{"formula": "orthorhombic TaNb2VN4", "sg": "Pmm2, no. 25", "xc": "PET-OMAD-S (machine-learned potential)", "bulk modulus B_0 [GPa]": 304}
{"formula": "monoclinic RbCdClBr2", "sg": "P2_1/m, no. 11", "case": "ε_biax = +0.75% in the (001) plane", "xc": "r2SCAN meta-GGA", "theoretical band gap E_g [eV]": 3.64}
{"formula": "LaAgZnAl2", "sg": "Imm2", "xc": "PET-MAD-S 1.6 (machine-learned potential)", "minimum optical phonon frequency ω_min at the Γ point (imaginary modes negative) [cm⁻¹]": 74.07}
{"formula": "cubic Pd7Cd", "sg": "Fm-3m, no. 225", "case": "+2.4% [110] uniaxial strain, lateral dimensions fixed", "xc": "DFT (PBEsol)", "remark": "without LO-TO splitting", "highest Γ-point phonon frequency [cm⁻¹]": 220}
{"formula": "hexagonal AlLaSn", "sg": "P6_3/mmc, no. 194", "xc": "DFT (PBEsol)", "theoretical band gap E_g [eV]": 0.00}
{"formula": "rhombohedral GaAuBi2", "sg": "R3m, no. 160", "case": "at 3 GPa", "xc": "HSE06 hybrid DFT", "minimum optical phonon frequency ω_min at the Γ point (imaginary modes negative) [cm⁻¹]": 22.74}
{"formula": "Ba2BeN2", "sg": "I4/mmm", "case": "-0.75% uniaxial strain along [100]", "xc": "DFT (PBEsol)", "remark": "without LO-TO splitting", "highest Γ-point phonon frequency [cm⁻¹]": 1181}
{"formula": "tetragonal AgIn3As2S2", "sg": "P-4m2, no. 115", "case": "at 4.5 GPa", "xc": "HSE06 hybrid DFT", "theoretical lowest direct band-gap energy E_dir [eV]": 0.868}
{"formula": "monoclinic Na2AcYS4", "sg": "P2/m, no. 10", "xc": "DFT (PBEsol)", "V/N [Å³/atom]": 24.4}
{"formula": "Rb2CaF4", "sg": "I4/mmm", "xc": "DFT (PBEsol)", "isotropic shear modulus μ (Hill approximation) [GPa]": 19.07, "E_VRH [GPa]": 49.23, "elastic constant C11 [GPa]": 84.78, "elastic constant C12 [GPa]": 13.28, "elastic constant C13 [GPa]": 20.79}
{"formula": "scheelite SrWO4", "sg": "I41/a", "case": "-0.75% uniaxial strain along [110]", "experiment": "unstrained SrWO4 (I41/a): refractive index = 1.8618 (at 589 nm, in the basal plane)", "xc": "SOGGA", "ε_∞ (isotropic average)": 3.581, "zero-frequency electronic refractive index (directional average)": 1.892}
{"formula": "CaCd2ZnSe4", "sg": "R3m", "xc": "DFT (PBEsol)", "remark": "without LO-TO splitting", "highest Γ-point phonon frequency [cm⁻¹]": 253}
{"formula": "monoclinic Rb2LiAgThO4", "sg": "Cm, no. 8", "xc": "r2SCAN+D3(BJ)", "E_form [eV/atom]": -2.19}
{"formula": "2H-silver", "case": "+2% biaxial strain parallel to (11-20), zero out-of-plane strain", "xc": "DFT-LDA", "remark": "without LO-TO splitting", "highest Γ-point phonon frequency [cm⁻¹]": 173}
{"formula": "rhombohedral Hf2TiSe6", "sg": "R-3, no. 148", "xc": "DFT-LDA", "near-Fermi-level density of states (DOS, window half-width ≈ 0.2 eV) [states/eV per atom]": 0.137}
{"formula": "tetragonal zircon BiVO4", "sg": "I41/amd", "case": "+0.8% uniaxial strain along [100]", "experiment": "unstrained BiVO4 (I41/amd): volume = 14.63 Å³/atom (diffraction)", "xc": "DFT (PBEsol)", "V/N [Å³/atom]": 14.3}
{"formula": "trigonal Y2Pt3NiAl2", "sg": "P3m1, no. 156", "xc": "TM", "near-Fermi-level density of states (DOS, window half-width ≈ 0.2 eV) [states/eV per atom]": 0.572}
{"formula": "monoclinic Mg2HgO3", "sg": "C2/c, no. 15", "xc": "MVS", "remark": "doubtful", "hole eff. mass (directional harmonic avg.) [m0]": 0.886}
{"formula": "rhombohedral ordered Cd0.5Hg0.25Zn0.25S", "sg": "R3m, no. 160", "xc": "r2SCAN meta-GGA", "E_form [eV/atom]": -0.69}
{"formula": "rhombohedral Ba2Pt", "sg": "R-3m, no. 166", "xc": "HISS", "V/N [Å³/atom]": 46.6}
{"formula": "orthorhombic BaYPd2Al4", "sg": "Amm2, no. 38", "xc": "BEEF-vdW", "E_form [eV/atom]": -0.56}
{"formula": "HfCu3S4", "sg": "P-43m", "xc": "PET-OMat-S (machine-learned potential)", "isotropic shear modulus μ (Hill approximation) [GPa]": 20.29, "E_VRH [GPa]": 51.15, "elastic constant C11 [GPa]": 80.31, "elastic constant C12 [GPa]": 13.22, "elastic constant C44 [GPa]": 14.32, "Hill-averaged Poisson ratio": 0.260}
{"formula": "BeCd2O3", "sg": "Imm2", "case": "-2.4% biaxial strain in the (001) plane, other dimensions held", "xc": "DFT (PBEsol)", "strain-induced change in total energy [meV per atom]": 12.19, "average in-plane stress (σ_xx + σ_yy)/2 (tensile > 0) [GPa]": -7.013}
{"formula": "tetragonal NaCl2", "sg": "I4/mmm, no. 139", "xc": "MACE-MPA-0 (machine-learned potential)", "E_form [eV/atom]": -1.31}
{"formula": "cubic LaCaAuAg", "sg": "F-43m, no. 216", "xc": "HSE06 hybrid DFT", "near-Fermi-level density of states (DOS, window half-width ≈ 0.2 eV) [states/eV per atom]": 0.705, "mean Fermi velocity ⟨v_F⟩ [10⁵ m/s]": 5.195, "isotropic shear modulus μ (Hill approximation) [GPa]": 21.74, "E_VRH [GPa]": 57.37, "elastic constant C11 [GPa]": 79.62, "elastic constant C12 [GPa]": 39.70}
{"formula": "moganite (silica)", "case": "ε_biax = -1.5% in the (100) plane", "experiment": "unstrained SiO2 (P42/mnm): optical gap = 8.75 eV (single crystal, 290 K, optical absorption threshold)", "xc": "HSE06 hybrid DFT", "theoretical lowest direct band-gap energy E_dir [eV]": 7.924, "strain-induced change in total energy [meV per atom]": 0.921, "average in-plane stress (σ_xx + σ_yy)/2 (tensile > 0) [GPa]": -0.711}
{"formula": "In2SnS5", "sg": "P1", "xc": "r2SCAN meta-GGA", "static ε_r": 9.2}
{"formula": "orthorhombic GaAl2B2N5", "sg": "Imm2, no. 44", "case": "at 4 GPa", "xc": "PET-OMAD-S (machine-learned potential)", "V/N [Å³/atom]": 8.5}
{"formula": "FePd2Cu", "sg": "P4/mmm", "xc": "MACE-MPA-0 (machine-learned potential)", "V/N [Å³/atom]": 13.9}
{"formula": "La2Cu", "sg": "I4/mcm", "xc": "vdW-DF-cx", "remark": "doubtful: it relaxed to a cell whose proportions differ from the given one's by over 8%", "E_form [eV/atom]": -0.03}
{"formula": "monoclinic In2CrN3", "sg": "C2/m, no. 12", "xc": "PBE0", "theoretical band gap E_g [eV]": 2.55}
{"formula": "monoclinic Sr2Ag3In", "sg": "Cm, no. 8", "xc": "r2SCAN+SOC", "V/N [Å³/atom]": 26.6}